Task: estimate the optB88-vdW result for ZnSnSb2 in P-4m2.
Answer: volume 33.4 Å3/atom

Q: What does PET-OMat-S (machine-learned potential) give for MnZnPd2 in Pmmm?
A: The Hill-averaged shear modulus GH is 44.98 GPa, the VRH-averaged elastic modulus E is 121.3 GPa, the Poisson's ratio (Voigt–Reuss–Hill average) is 0.348, the longitudinal acoustic velocity (polycrystalline average) is 4.541 km s⁻¹, the transverse sound velocity vt of the polycrystalline aggregate is 2.192 km s⁻¹ and the ΘD (elastic) is 298.9 K.

Task: estimate the DFT (PBEsol) result for ScGaN2 in R-3m (+1.5% axial strain along [0001] at fixed cross-section).
Answer: hole effective mass (harmonic mean over directions) 0.578 m0

Q: What does PBE+D3(BJ) give for HfTiI8 in P2 (+1% uniaxial strain along [100], other dimensions held)?
A: The hole effective mass (harmonic mean over directions) is 0.603 m0, the E_strain is 0.382 meV atom⁻¹ and the uniaxial tensile stress (negative in compression) is 0.358 GPa.

Task: estimate the PBE+rVV10L result for NiTa2 in Fm-3m ([001] axis strained uniaxially by +1.6%).
Answer: volume 17.5 Å3/atom
As measured, unstrained NiTa2 (I4/mcm) has a volume of 15.55 Å³/atom (diffraction).

Task: estimate the SevenNet-l3i5 (machine-learned potential) result for TaNbSb2 in Imm2 (remark: doubtful: it relaxed to a cell whose proportions differ from the given one's by over 8%).
Answer: frequency of the lowest Γ-point optical mode (negative values denote imaginary frequencies) 84.70 cm⁻¹

Task: estimate the DFT (PBE) result for Si2GeSn in P-4m2 ([110] axis strained uniaxially by -0.8%).
Answer: lattice parameter a 4.109 angstrom, length of lattice vector c 5.862 angstrom, mass per unit volume 4.152 g/cm3, mean NN distance 2.494 angstrom, shortest Sn–neighbor distance in the first coordination shell 2.588 angstrom and maximum first-shell bond length around tin 2.588 angstrom

Q: What does GFN1-xTB (tight binding) give for GaAlAs2 in P3m1 ((0001) plane strained biaxially by -2%) (remark: without LO-TO splitting)?
A: The highest optical phonon frequency at Γ is 345 cm⁻¹.